{"compound": "Fe2CoNi(110) slab", "space_group": "Pmmm", "system": "d_slab = 4.1 Å", "method": "PBE", "work function [eV]": 4.76}
{"compound": "ZrTiSn2S4Se4", "system": "isolated sheet", "method": "r2SCAN", "remark": "doubtful", "work function [eV]": 6.13}
{"compound": "NiSi (nickel monosilicide)", "space_group": "Pmmn", "system": "(010) facet, d_slab = 4.9 Å", "method": "PBEsol", "work function [eV]": 4.72, "measured": "NiSi (Pnma): work function = 4.82 eV"}
{"compound": "W2MoTaN4", "space_group": "P3m1", "system": "(11-20) surface, 4.3 Å film", "method": "r2SCAN", "work function [eV]": 4.13}
{"compound": "WTe2 (tungsten ditelluride)", "system": "isolated sheet", "method": "r2SCAN", "work function [eV]": 4.49}
{"compound": "TaWSe4", "space_group": "C2/m", "system": "isolated sheet, 2 layers thick", "method": "PBE+D3(BJ)", "work function [eV]": 5.32}
{"compound": "C", "space_group": "R-3m", "system": "sheet, 1 layer", "method": "vdW-DF-cx", "remark": "doubtful", "work function [eV]": 4.46, "measured": "C (graphene monolayer, P63/mmc): work function = 4.4 eV (monolayer, UPS)"}
{"compound": "1T-titanium diselenide", "system": "isolated sheet, 3 layers thick", "method": "LDA", "remark": "doubtful", "work function [eV]": 5.54}
{"compound": "FeCoSi4(11-20) slab", "space_group": "R-3m", "system": "d_slab = 5.7 Å", "method": "r2SCAN", "remark": "doubtful", "work function [eV]": 4.87}
{"compound": "PdZn(11-20) slab", "space_group": "R-3m", "system": "d_slab = 5.7 Å", "method": "LDA", "work function [eV]": 4.94}
{"compound": "Ti4CN3", "space_group": "P4/mmm", "system": "(110) surface, 10.6 Å film", "method": "WC", "work function [eV]": 3.11}
{"compound": "Hf2TiN3", "space_group": "I4/mmm", "system": "(110) surface, 8.9 Å film", "method": "PBE", "work function [eV]": 2.25}
{"compound": "TiMoN2(11-20) slab", "space_group": "P-6m2", "system": "d_slab = 7.1 Å", "method": "PBEsol", "work function [eV]": 4.08}
{"compound": "MnP-type PdSi", "space_group": "Pnma", "system": "(100) surface, 11.2 Å film", "method": "PBEsol", "work function [eV]": 4.92}
{"compound": "CaCo2As2", "system": "(101) film, about 7 Å thick (on the ordered crystal's own axes), with Sb for the outermost As", "method": "SCAN", "work function [eV]": 4.52}
{"compound": "TiCu", "system": "(100)-oriented slab, thickness ~8 Å, Ag replacing the outermost Cu atoms", "method": "PBE", "work function [eV]": 3.71}
{"compound": "PtNiSi2(010) slab", "space_group": "Pmc2_1", "system": "d_slab = 17.3 Å", "method": "PBEsol", "work function [eV]": 4.77}
{"compound": "B2 MgAu", "space_group": "Pm-3m", "system": "(110) surface, 11.5 Å film", "method": "PBE", "work function [eV]": 4.10}
{"compound": "rock-salt yttrium bismuthide(110) slab", "space_group": "Fm-3m", "system": "d_slab = 13.2 Å", "method": "vdW-DF-cx", "work function [eV]": 3.62}
{"compound": "PdAuSn8(010) slab", "space_group": "C222", "system": "d_slab = 5.8 Å", "method": "PBEsol", "work function [eV]": 4.20}
{"compound": "Fe2RuPb", "space_group": "Fm-3m", "system": "(110) surface, 4.3 Å film", "method": "PBEsol", "work function [eV]": 4.36}
{"compound": "Co3Pd(110) slab", "space_group": "Pmmm", "system": "d_slab = 4.1 Å", "method": "PBEsol", "work function [eV]": 5.09}
{"compound": "ZrWTe8", "space_group": "P422", "system": "(110) surface, 18.3 Å film", "method": "PBEsol", "work function [eV]": 4.03}
{"compound": "MnCoAs(100) slab", "space_group": "Pmm2", "system": "d_slab = 12.4 Å", "method": "LDA", "work function [eV]": 4.21}
{"compound": "PdPt(100) slab", "space_group": "P4/nmm", "system": "d_slab = 5.5 Å", "method": "LDA", "work function [eV]": 5.58}
{"compound": "Au3AgIn(11-20) slab", "space_group": "P3m1", "system": "d_slab = 4.6 Å", "method": "PBE", "work function [eV]": 4.69}
{"compound": "YSc2N3(10-10) slab", "space_group": "P-3m1", "system": "d_slab = 8.4 Å", "method": "AM05", "work function [eV]": 3.01}
{"compound": "FeCoB(110) slab", "space_group": "Fmmm", "system": "d_slab = 5.3 Å", "method": "PBE", "work function [eV]": 4.10}
{"compound": "CoTe2 (cobalt ditelluride)", "space_group": "Pnnm", "system": "(010) facet, d_slab = 18.6 Å", "method": "PBEsol", "work function [eV]": 4.73}
{"compound": "WMoSi4", "system": "(100)-oriented slab, thickness ≈ 8 Å, indexed as {001} in the underlying tetragonal cell", "method": "AM05", "work function [eV]": 4.36}
{"compound": "BaSr", "system": "(010)-oriented slab, ~13 Å slab cut parallel to {110} of the cubic parent structure, with La occupying the outermost Ba sites", "method": "PBE", "work function [eV]": 2.69}
{"compound": "PtNiAl2", "space_group": "Pmmm", "system": "(110) surface, 6.4 Å film", "method": "PBE", "work function [eV]": 4.72}